We ran PET-MAD-S 1.6 (machine-learned potential) on a two-dimensional crystal of WSSe and found that its mean 2D Young's modulus is 124.5 N/m.
We ran DFT-HSE06 on Zr3S5Se [R3] and found that its calculated smallest direct gap is 2.137 eV.
When PbH$_{4}$ [C2/c, no. 15] is calculated with HSE06+D3, the calculated smallest direct gap is 5.282 eV.
We ran optB86b-vdW on CrCo$_{2}$ [Cmcm, no. 63] (under biaxial strain of -2% in the (001) plane) and found that its density of states N(E) averaged over approximately E$_{F}$ ± 0.2 eV is 1.127 states/eV per atom.
When RbLiZrF$_{6}$ [P312, no. 149] is calculated with DFT-PBEsol, the ε$_{s}$ is 6.0.
When CoCu2Al4 [R-3m] is calculated with AM05 (remark: doubtful: it includes the strain energy of another functional's geometry), the formation energy is -0.14 eV/atom.
When MoIr$_{7}$ [P$\bar{6}$m2, no. 187] is calculated with DFT-PBEsol, the bulk modulus B is 377 GPa.
We ran DFT-HSE06 on Ni$_{3}$AgInBi [P$\bar{6}$m2, no. 187] and found that its calculated bandgap energy is 0.00 eV.
We ran DFT-PBEsol on K$_{2}$SrZn$_{2}$S$_{4}$ [C2/m, no. 12] and found that its lowest zone-center optical phonon frequency (negative if imaginary) is 56.02 1/cm, its direction-averaged optical dielectric constant is 4.411 and its directionally averaged long-wavelength refractive index is 2.100.
When Sc$_{2}$InGaO$_{6}$ [R3, no. 146] (+1.5% uniaxial strain parallel to [11$\bar{2}$0]) is calculated with MACE-MPA-0 (machine-learned potential), the strain-induced change in total energy is 1.640 meV per atom and the uniaxial stress σ (positive in tension) is 2.982 GPa.
When Al$_{7}$NP$_{3}$As$_{3}$ [R3m, no. 160] (in the unit cell of Ga$_{7}$NP$_{3}$As$_{3}$) is calculated with DFT-PBEsol, the calculated bandgap energy is 0.21 eV.
We ran DFT-HSE06 on FeNi$_{5}$As [P4/mmm, no. 123] (P = 5 GPa) and found that its density of states N(E) averaged over approximately E$_{F}$ ± 0.2 eV is 0.162 states/eV per atom, its spin polarization P close to the Fermi level is 1.59 % and its maximum local spin moment is 3.555 μB.
We ran DFT-HSE06 on In$_{4}$GaP$_{3}$As$_{2}$ [Imm2, no. 44] (under biaxial strain of +2% in the (001) plane) and found that its atomic volume is 26.0 Å³ per atom.
When inverse perovskite Sc$_{3}$InN (P = 3 GPa) is calculated with LAK, the atomic volume is 17.9 Å³ per atom. Experiment gives Sc3InN (Pm-3m) at ambient pressure a volume of 17.60 Å³/atom (diffraction).
When Ga$_{2}$AlP$_{3}$ [Cm, no. 8] (P = 1 GPa) is calculated with PBEsol+D3, the atomic volume is 20.1 Å³ per atom.
We ran PET-OMat-S (machine-learned potential) on Heusler CeAg2In and found that its atomic volume is 22.7 Å³ per atom. Experimentally, it has a volume of 22.45 Å³/atom (diffraction).
When RhNiCuAl$_{2}$ [P3m1, no. 156] (P = 3 GPa) is calculated with BEEF-vdW, the atomic volume is 14.2 Å³ per atom.
When Sr$_{2}$ZrAu$_{3}$Sb$_{4}$ [P$\bar{4}$m2, no. 115] is calculated with MACE-MPA-0 (machine-learned potential), the lowest zone-center optical phonon frequency (negative if imaginary) is 19.30 1/cm.
We ran DFT (LDA) on FeN [I4/mmm, no. 139] and found that its density of states N(E) averaged over approximately E$_{F}$ ± 0.4 eV is 1.266 states/eV per atom and its maximum local spin moment is 1.788 μB.
We ran HISS+SOC on MgCd$_{2}$Te$_{3}$ [C2, no. 5] and found that its calculated smallest direct gap is 1.796 eV and its orientationally averaged effective hole mass (harmonic average) is 0.385 m₀.
We ran GLLB-SC on CdBH$_{5}$ [C2/c, no. 15] (under biaxial strain of -1.5% in the (001) plane) and found that its electron band mass is 0.64 m₀.
When C28H18N2O2 [P21/c] is calculated with MACE-MPA-0+D3(BJ) (machine-learned potential) (remark: doubtful: it relaxed to a cell whose proportions differ from the given one's by over 8%), the atomic volume is 9.9 Å³ per atom. Measurements on C28H18N2O2 (P21/c) find a volume of 9.75 Å³/atom (296 K, diffraction).
When Mg$_{6}$Pd$_{2}$AlGa [Pmm2, no. 25] (-1% uniaxial strain parallel to [010]) is calculated with DFT-r2SCAN, the maximum first-shell bond length around gallium is 2.996 Å and the avg. transverse strain ε$_{T}$ is 0.233 %.
We ran DFT-HSE06 on PrRhSi [P4/nmm, no. 129] (in the unit cell of PrCoSi) and found that its density of states N(E) averaged over approximately E$_{F}$ ± 0.2 eV is 0.560 states/eV per atom, its spin polarization P close to the Fermi level is 67.59 % and its maximum local spin moment is 2.063 μB.
When Mg$_{2}$GeSe$_{4}$ [Fd$\bar{3}$m, no. 227] ((001)-plane biaxial strain: +1.5%, cell clamped out of plane) is calculated with PET-OMat-S (machine-learned potential), the strain-induced change in total energy is 3.639 meV per atom and the average in-plane stress (tensile positive) is 1.560 GPa.
We ran DFT-r2SCAN on ordered Al$_{0.75}$Ga$_{0.25}$ [Pm$\bar{3}$m, no. 221] and found that its density is 3.877 g/cm3, its average nearest-neighbor distance is 2.836 Å, its a is 4.011 Å and its mean Al-site bond distance (CN = 12) is 2.836 Å.
We ran DFT-PBEsol on Ni3CuAl4 [Pmmm] and found that its formation energy is -0.57 eV/atom.
When α-Ga$_{2}$O$_{3}$ [R$\bar{3}$c, no. 167] is calculated with DFT-HSE06, the calculated bandgap energy is 4.61 eV. Experiment gives Ga2O3 (R-3c) a band gap of 5.1 eV (α, corundum).
When Sn$_{2}$PtSe$_{6}$ [C2/m, no. 12] (under biaxial strain of -2% in the (001) plane) is calculated with DFT-HSE06, the calculated smallest direct gap is 1.559 eV.
We ran MACE-MPA-0 (machine-learned potential) on La$_{5}$CoSn [P4/mmm, no. 123] (under biaxial strain of -3.6% in the (001) plane) and found that its atomic volume is 28.4 Å³ per atom.
We ran DFT-r2SCAN on Mg$_{2}$MoO$_{5}$ [Cmcm, no. 63] (P = 15 GPa) and found that its median energy of optical transitions is 5.574 eV.
We ran DFT-r2SCAN on HfNb2Mo [Immm] and found that its density of states N(E) averaged over approximately E$_{F}$ ± 0.2 eV is 1.050 states/eV per atom and its Fermi-surface average of v$_{F}$ is 4.273 10⁵ m/s.